DFT results

Cl2 H1 Na3 (P-3m1) | GAM | volume 21 Å³/atom
SrAg2S2 (I41/amd), +2% uniaxial strain along [110] | DFT-PBEsol | elastic strain energy 0.939 meV atom⁻¹ | uniaxial tensile stress (negative in compression) 0.656 GPa
Ag4 Nb1 (I4/m), (001) plane strained biaxially by -3%, remaining dimensions unchanged | DFT-PBEsol | lowest zone-center optical phonon frequency (negative if imaginary) 132.9 cm⁻¹
ordered Rb0.8K0.2H (R-3m), -1% (0001) biaxial strain | BEEF-vdW | volume 27 Å³/atom
Au1 La1 Si1 (I-4m2) | r2SCAN+D4 | calculated energy gap 0.0 eV
monoclinic HfO2, uniaxially strained by -3.6% along [100] | DFT (r2SCAN) | longest O–neighbour distance in the first coordination sphere 2.225 Å | mean transverse normal strain 0.832 %
CaMg2P2 (P-3m1) | GLLB-SC | calculated energy gap 2.9 eV
Pt8 Ta1 (I4/mmm) | vdW-DF2 | volume 17 Å³/atom
C1 Sc2 (P-3m1) | WC (remark: without LO-TO splitting) | highest optical phonon frequency at Γ 476 cm⁻¹
ordered InP0.6As0.2Sb0.2 (Cm), +2.25% (001) biaxial strain | SCAN+rVV10 (remark: doubtful: the gap is so narrow that the bands may be crossed or inverted) | calculated energy gap 0.0 eV
hcp Cd (P63/mmc), -2.25% uniaxial strain along [11-20] | MACE-MPA-0 (machine-learned potential) | volume 23 Å³/atom; vs experimental value: unstrained Cd (P63/mmc): volume 21.59 Å³/atom (diffraction)
AlN (Fm-3m), -3.6% biaxial strain in the (001) plane | hybrid DFT (HSE06) | calculated Eg^dir 7.534 eV; vs experimental value: AlN (F-43m): smallest direct gap 5.93 eV (film, spectroscopic ellipsometry)
Hf3 Ir6 Li1 Mg2 (Immm) | DFT (r2SCAN) | lowest zone-center optical phonon frequency (negative if imaginary) 77.95 cm⁻¹
Ag1 Ca1 Ga1 Sr1 (F-43m) | DFT (r2SCAN) | volume 27 Å³/atom
AlB2-type YSi2, applied [0001]–[1-100] shear of +3.6% | hybrid DFT (HSE06) | calculated energy gap 0.0 eV; vs experimental value: unstrained YSi2 (phase not stated): band gap 0 eV (metallic, no gap)
Ga2 In1 N4 Y1 (P3m1) | DFT (LDA) | calculated Eg^dir 0.874 eV